{"compound": "SbCoO3", "space_group": "P4mm", "system": "at 6 gigapascals", "method": "DFT-PBEsol", "volume [Å³ per atom]": 10.4}
{"compound": "α-CuGaO2", "lab value": "volume = 11.32 Å³/atom (diffraction)", "method": "PBEsol+U", "volume [Å³ per atom]": 11.1}
{"compound": "Fe3CoPdNi7", "space_group": "Pmm2", "system": "+0.75% biaxial strain in the (001) plane", "method": "EAM (force field)", "volume [Å³ per atom]": 11.5}
{"compound": "MnCoNi6", "space_group": "P4/mmm", "system": "+0.8% biaxial strain in the (001) plane", "method": "PET-OMat-S (machine-learned potential)", "volume [Å³ per atom]": 11.1}
{"compound": "ZrGeSi", "space_group": "P2", "system": "at 8 gigapascals", "method": "DFT-PBE", "volume [Å³ per atom]": 16.4}
{"compound": "AlB2-type ScB2", "space_group": "P6/mmm", "system": "-1% uniaxial strain along [11-20]", "lab value": "unstrained ScB2 (P6/mmm): volume = 10.08 Å³/atom (diffraction)", "method": "DFT-PBEsol", "volume [Å³ per atom]": 9.8}
{"compound": "cubic double perovskite Ba2YNbO6", "system": "ε_biax = -1.5% in the (110) plane", "lab value": "unstrained Ba2YNbO6 (Fm-3m): volume = 14.99 Å³/atom (diffraction)", "method": "SevenNet-0 (machine-learned potential)", "volume [Å³ per atom]": 15.4}
{"compound": "LuAlZrO5", "space_group": "Amm2", "system": "at 6 gigapascals", "method": "DFT-r2SCAN", "volume [Å³ per atom]": 12.7}